Computed values

Calculations on Ga2Al2As3Sb (Pm, #6) with GFN1-xTB (tight binding) yield a volume of 23.9 Å³ per atom. Calculations on Sr2MoCrO6 (P4/mmm) with DFT (r2SCAN) (remark: not the ground state; doubtful) yield a net spin moment of 0.20 μB/atom. Calculations on vacancy-ordered double perovskite Cs2SnCl6 with DFT (LDA) yield a calculated minimum direct band gap of 1.869 eV. Experiment gives Cs2SnCl6 (Fm-3m) an optical gap of 4.53 eV (powder, diffuse reflectance). Calculations on LiAu2PbSn2 (R3m, #160) with DFT (r2SCAN) yield a ΔEf of -0.24 eV atom⁻¹. Calculations on SnGe3Si8 (P3m1, #156) (+1% [0001] uniaxial strain) with DFT-PBE yield a volume of 22.5 Å³ per atom. With DFT (r2SCAN), we obtain for Ag4PdCuSn2 (Pm) (-1.5% biaxial strain in the (001) plane) an average DOS within approximately ±0.2 eV of the Fermi level of 0.291 states/eV per atom. Calculations on WRuN2 (P3m1, #156) with DFT-PBE yield a volume of 11.5 Å³ per atom. With DFT-PBEsol, we obtain for Zr2NbN3 (P-3m1, #164) ((0001) biaxial strain, ε = -1%) a volume of 11.2 Å³ per atom. Calculations on MgPb3 (Pm-3m) with MACE-MPA-0 (machine-learned potential) yield a volume of 29.3 Å³ per atom. Calculations on ordered Ga0.8Al0.2As (I-4, #82) with hybrid DFT (HSE06) yield a calculated minimum direct band gap of 1.589 eV. In the lab, Ga0.8Al0.2As (alloy, F-43m) shows a band gap of 1.76 eV (film, low temperature, -400 mV bias, photocurrent onset). Calculations on a 2D sheet of Sc2Se2Te with GLLB-SC yield a direction-averaged hole mass mh (harmonic mean) of 0.363 m0. Calculations on CdSnSTe (P4/mmm, #123) with DFT (r2SCAN) yield a mass density of 6.120 g/cm3, an avg. NN distance rNN of 2.879 Å, a cell parameter a of 4.292 Å, a lattice constant c of 5.758 Å and an average distance from the Cd site to its 6 nearest neighbors of 2.983 Å. Calculations on HfGeSi4N8 (R3m, #160) (-3% (10-10) biaxial strain, out-of-plane dimension fixed) with DFT (LDA) yield a direction-averaged hole mass mh (harmonic mean) of 0.774 m0, a ΔE vs. the undeformed cell of 38.40 meV atom⁻¹ and a ⟨σ∥⟩ (tension positive) of -23.49 GPa. With LAK, we obtain for Sr2RuBiO6 (Fm-3m) (remark: not the ground state) a maximum atom-resolved spin moment of 2.298 μ_B. Calculations on InGa2AlSb4 (Pmm2, #25) with DFT-PBEsol yield a volume of 30.1 Å³ per atom. Calculations on a 2D sheet of Zr2S2SeTe (in-plane εxx = εyy = +1.5%) with r2SCAN+SOC (remark: doubtful) yield an electron affinity χ of 4.98 eV. With DFT-PBEsol, we obtain for ZrO2 (P4_2/nmc, #137) (-0.75% [110] uniaxial strain) a cell parameter a of 3.575 Å, a lattice constant c of 5.185 Å, a mass density of 6.176 g/cm3, an avg. NN distance rNN of 2.071 Å, a d_min(Zr–first shell) of 2.071 Å and a longest center-to-vertex distance in the Zr coordination polyhedron of 2.071 Å. Experimentally, unstrained ZrO2 (P42/nmc) has a = 3.592, c = 5.179 Å (diffraction). Experimentally, unstrained ZrO2 (tetragonal, P42/nmc) has a density of 6.1 g/cm³. Calculations on As2PI (R-3m) (at 4.5 GPa) with DFT-PBE yield an average DOS within approximately ±0.2 eV of the Fermi level of 0.494 states/eV per atom and an average Fermi velocity of 8.534 10⁵ m/s. With B3PW91, we obtain for SnSSe (P2/m, #10) (+3% strain along [001], no Poisson relaxation) a calculated minimum direct band gap of 1.940 eV. With DFT-PBEsol, we obtain for ordered Si0.25Ge0.75O2 (Immm, #71) ((001) biaxial strain, ε = +3%) a ΔE vs. the undeformed cell of 31.79 meV atom⁻¹ and a ⟨σ∥⟩ (tension positive) of 18.12 GPa. With MACE-MPA-0+D3(BJ) (machine-learned potential), we obtain for Cd3Be3SSe5 (P3m1, #156) a ΔEf of -0.60 eV atom⁻¹. With DFT-PBE, we obtain for Fe6GaBi (P-6m2, #187) (antiferromagnetic order between adjacent (0001) planes) an average DOS within approximately ±0.2 eV of the Fermi level of 1.040 states/eV per atom, a DOS spin polarization near EF of 3.24 % and a maximum atom-resolved spin moment of 1.938 μ_B. Calculations on Mg2Zn2S3Se (Pm, #6) with PET-OMAD-S+D3(BJ) (machine-learned potential) yield a ΔEf of -1.07 eV atom⁻¹. Calculations on a 2D sheet of ScSbSeTe2 (in-plane εxx = εyy = +4%) with SevenNet-0 (machine-learned potential) yield a lowest zone-centre optic mode frequency (negative when imaginary) of 32.92 cm^-1.